DFT results

[PBEsol] Au4Ca2Ga3Mg in P-4m2, tetragonal, neutral gold vacancy (V_Au) (site 3 of 3), periodic cell with 30 atoms: average DOS within approximately ±0.4 eV of the Fermi level = 0.446 states/eV per atom
[HISS] iron tetraboride (FeB4) in Pnnm, orthorhombic: calculated electronic band gap = 0.0 eV; vs measured: band gap = 0 eV (a metal, no gap)
[PBEsol] CaGa6Ni4 in P-6m2, hexagonal: formation energy per atom = -0.4 eV atom⁻¹
[PBEsol] GaPt3Sc4 in R-3m, rhombohedral (remark: without LO-TO splitting): highest optical phonon frequency at Γ = 249 cm^-1
[HSE06] Nb2TaW8(001) surface in C2/m, monoclinic, film thickness 6.9 Å (remark: doubtful: it includes the strain energy of another functional's geometry): surface formation energy = 3.8 J/m^2
[MACE-MPA-0 (machine-learned potential)] Ca2Ru2O7 in I41/amd, As substituting for Ru, 1 in 8: ΔE_sub = -1.1 eV
[r2SCAN] RbKAuP in P21/m, Pb substituting for Au, 1 in 8 (remark: doubtful): ΔE_sub = 1.7 eV
[HSE06] Fe3C-type Pt3Si(001) surface, film thickness 8.3 Å: average DOS within approximately ±0.2 eV of the Fermi level = 0.403 states/eV per atom